First-principles data

Compound & Symmetry & Case & Functional & Remark & Result & experiment \\
\hline
NbCo$_4$Al$_3$ & No. 139 & +2% biaxial (001) strain at constant perpendicular cell length & r2SCAN & - & D(E) averaged from about 0.2 eV below to about 0.2 eV above E$_F$ 0.321 states/eV per atom; spin polarization near E$_F$ 36.20 %; largest atomic spin magnetic moment 0.795 μB; ΔE vs. the undeformed cell 12.59 meV atom⁻¹; half-trace of the in-plane stress tensor (compression negative) 8.076 GPa & - \\
Y2Pt3PdCd2 & P3m1 & - & PET-OMAD-S (machine-learned potential) & - & single-crystal elastic constant C44 34.50 GPa; VRH Poisson's ratio 0.363; longitudinal sound speed in the polycrystalline material 3.841 km/s; transverse sound velocity v$_t$ of the polycrystalline aggregate 1.781 km/s; elastic Debye temperature θ$_D$ 221.8 K & - \\
Au$_3$InSb$_2$ & No. 63 & under uniaxial strain of +2% in the [100] direction & r2SCAN & - & mean atomic volume 23.4 Å3/atom & - \\
C$_2$N$_2$Se$_3$ & No. 62 & under 2 GPa pressure & r2SCAN+D3(BJ) & - & a 9.624 Å; unit cell dimension b 12.95 Å; cell parameter along the c axis 4.244 Å; ρ 3.629 g/cc; average nearest-neighbor distance ⟨d$_{NN}$⟩ 1.521 Å; shortest Se–neighbor distance in the first coordination shell 1.828 Å & C2N2Se3 (Pnma): a = 10.14, b = 13.451, c = 4.514 Å (diffraction, on the paper's own axes) \\
C$_4$H$_{24}$Cl$_2$N$_8$NiO$_8$Se$_4$ & No. 2 & constrained to the C$_4$H$_{24}$Cl$_2$N$_8$NiO$_8$S$_4$ lattice & HSE06 & - & magnetic moment 0.04 μB per atom & - \\
SnTe$_3$ & No. 129 & P4/nmm starting geometry & LDA & - & formation energy from the elements -0.10 eV per atom & - \\
Cs$_2$NaTiCl$_6$ & No. 225 & under 6 GPa pressure & optB88-vdW & - & magnetic moment 0.10 μB per atom & - \\
W2Co3Ag3 & Amm2 & +2.25% shear strain between [100] and [001] & EAM (force field) & doubtful: the cells may differ in a second way, such as a distortion that only some of them made, so their differences needn't come from the stated change & ΔE vs. the undeformed cell -28.91 meV atom⁻¹; τ -2.653 GPa & - \\
C2H8N2 & P21/c & at 4 GPa & TASK & - & calculated lowest direct bandgap 6.547 eV & - \\
Mn$_7$Pb & No. 225 & - & PET-OMat-S (machine-learned potential) & - & longitudinal sound speed in the polycrystalline material 5.013 km/s; transverse sound velocity v$_t$ of the polycrystalline aggregate 2.602 km/s; elastic Debye temperature θ$_D$ 365.6 K & - \\
Pb$_2$MgSbBi & No. 36 & - & r2SCAN & - & mean atomic volume 32.4 Å3/atom & - \\
BaSrFe$_2$O$_6$ & No. 123 & - & r2SCAN & - & a 3.887 Å; cell parameter along the c axis 7.764 Å; ρ 6.124 g/cc; average nearest-neighbor distance ⟨d$_{NN}$⟩ 2.091 Å; shortest Ba–neighbor distance in the first coordination shell 2.749 Å; distance from barium to the furthest atom in its first coordination sphere 2.796 Å & - \\
Ti$_2$Ru & No. 164 & - & MACE-MPA-0 (machine-learned potential) & - & G$_H$ 56.45 GPa; modulus of elasticity (Hill average) 152.7 GPa; single-crystal elastic constant C11 246.0 GPa; single-crystal elastic constant C12 134.6 GPa; single-crystal elastic constant C13 147.5 GPa; single-crystal elastic constant C33 207.6 GPa & - \\
PdNiGe$_2$ & No. 11 & under 6 GPa pressure & PET-OMAD-S (machine-learned potential) & - & mean atomic volume 14.0 Å3/atom & - \\
CrN & No. 139 & +2% biaxial (110) strain at constant perpendicular cell length & HSE06 & - & magnetic moment 0.00 μB per atom & - \\
Na2ThF6 & Immm & - & r2SCAN & - & elastic Debye temperature θ$_D$ 291.8 K & - \\